Compound, Space group, System, Method, Remark, Result, measured
trigonal In2PAs, P3m1, +3% biaxial strain in the (0001) plane, GFN1-xTB (tight binding), -, ΔE vs. the undeformed cell 14.57 meV per atom; mean in-plane stress σ_∥ (positive = tensile) 2.824 GPa, -
rhombohedral BaFe2ZrO6, R3, -, HSE06, -, net magnetization 0.00 Bohr magnetons per atom, -
orthorhombic ZnSnPAs, I212121, -, PBEsol, -, formation energy -0.17 eV/atom, -
In2AlPSb2, P3m1, on the lattice of In2GaPSb2, PBE, without LO-TO splitting, top zone-centre optical mode 310 cm^-1, -
trigonal HfZrS4, P3m1, -, LDA (VWN), -, average electron effective mass 0.67 m0, -
tetragonal BaGa2HfO6, I-42m, -, PBE0@PBE, -, calculated band gap 5.07 eV, -
TiSnS4, Imma, -, MACE-MPA-0 (machine-learned potential), -, incompressibility 46 GPa, -
monoclinic InGaO3, Cm, -, HSE06@PBE, -, calculated minimum direct energy gap 2.639 eV, "InGaO3 (β-Ga2O3 type, C2/m): band gap = 3.3 eV (approximate)"
cubic Fe4N, P-43m, -, LDA, -, net magnetization 1.81 Bohr magnetons per atom, Fe4N (Pm-3m): saturation moment per atom = 1.8 μB
Pb4C3Ge, Amm2, -, revPBE+D3(BJ), -, density of states N(E) averaged over approximately E_F ± 0.2 eV 0.163 states/eV per atom, -
rhombohedral KRbGe2O3, R-3m, -, LDA, -, m_h* (harmonic average over directions) 0.217 m0, -
orthorhombic Pb3CdSeTe3, Pmmm, -2.4% uniaxial strain along [010], PET-OMat-S (machine-learned potential), -, cell volume per atom 31.8 Å^3/atom, -
orthorhombic In3GaS4, Cmmm, -, MACE-MPA-0 (machine-learned potential), -, formation energy -0.40 eV/atom, -
Ag2CdSnS4, I-42m, -, PET-OMat-S+D3(BJ) (machine-learned potential), -, cell volume per atom 24.1 Å^3/atom, -
cubic CaMgGe, F-43m, -, r2SCAN, -, cell volume per atom 25.7 Å^3/atom, -
tetragonal Sr2GaNbO6, P4/mmm, -, PW91, -, cell volume per atom 13.0 Å^3/atom, -
rhombohedral InBPSb, R3m, -, PBE, -, m_h* (harmonic average over directions) 0.130 m0; shear modulus (VRH average) 44.33 GPa; polycrystalline Young's modulus (Hill) 109.5 GPa; elastic tensor component C11 130.0 GPa; elastic tensor component C12 34.97 GPa, -
B2 TiCo, Pm-3m, -0.75% uniaxial strain along [111], LDA, doubtful, cell volume per atom 12.2 Å^3/atom, -
wurtzite AlSb, -, -2.4% biaxial strain in the (11-20) plane, PBE, -, unit cell dimension a 4.334 Å; lattice parameter c 7.060 Å; density 4.216 g/cm^3; mean distance to the closest neighbouring atom 2.659 Å; shortest Al–neighbor distance in the first coordination shell 2.659 Å; longest Al–neighbour distance in the first coordination sphere 2.680 Å, unstrained AlSb (F-43m): density = 4.26 g/cm³ (300 K)
Na2La2Sb2O, Imm2, -, MACE-MPA-0 (machine-learned potential), -, incompressibility 48 GPa, -
cubic MgGe2TeO6, Fm-3m, -, LAK, -, calculated band gap 2.57 eV, -
hexagonal W4MoN5, P-6m2, +1% biaxial strain in the (0001) plane, PBE, -, density of states N(E) averaged over approximately E_F ± 0.2 eV 0.538 states/eV per atom; ΔE vs. the undeformed cell 4.162 meV per atom; mean in-plane stress σ_∥ (positive = tensile) 6.270 GPa, -
hexagonal ZrWC2, P-6m2, -, SevenNet-0 (machine-learned potential), -, incompressibility 259 GPa, -
monoclinic NaAgCuF4, Pc, +6.75% shear strain between [010] and [001], PBEsol+U, doubtful, average electron effective mass 2.22 m0, -
vacancy-ordered double perovskite K2PtBr6, -, -, LDA, doubtful, ε_∞ (isotropic average) 4.087; static refractive index n(0) averaged over directions 2.022, -
tetragonal PdCu2O4, I41/a, on the lattice of NiCu2O4, LDA, -, density of states N(E) averaged over approximately E_F ± 0.4 eV 0.413 states/eV per atom, -
orthorhombic Cd3MnS4, Amm2, -, PBE, -, formation energy -0.61 eV/atom, -
trigonal Y3Sc2AlN6, P3m1, P3m1 order with 21% unlike pairs, PBE, -, energy measured from that of the P3m1 ordering with an unlike-pair fraction of 29% 3.206 meV per atom, -
Ba2H3NO6, P-62m, -, r2SCAN, -, density 4.053 g/cm^3; mean distance to the closest neighbouring atom 1.365 Å; unit cell dimension a 6.940 Å; lattice parameter c 3.809 Å; average of the 15 shortest interatomic distances from the Ba site 2.938 Å, "a = 6.907, c = 3.803 Å (150 K, diffraction)"
orthorhombic GaAl2N3, C222, +1% biaxial strain in the (100) plane, r2SCAN, -, unit cell dimension a 4.365 Å; cell length b 13.37 Å; lattice parameter c 4.456 Å; density 4.231 g/cm^3; mean distance to the closest neighbouring atom 1.906 Å; shortest N–neighbor distance in the first coordination shell 1.893 Å, -
monoclinic Cu2InAlO4, C2/m, -, PBE, -, calculated minimum direct energy gap 1.296 eV, -
rhombohedral MnSbS3, R-3, -, rVV10, -, formation energy -0.47 eV/atom, -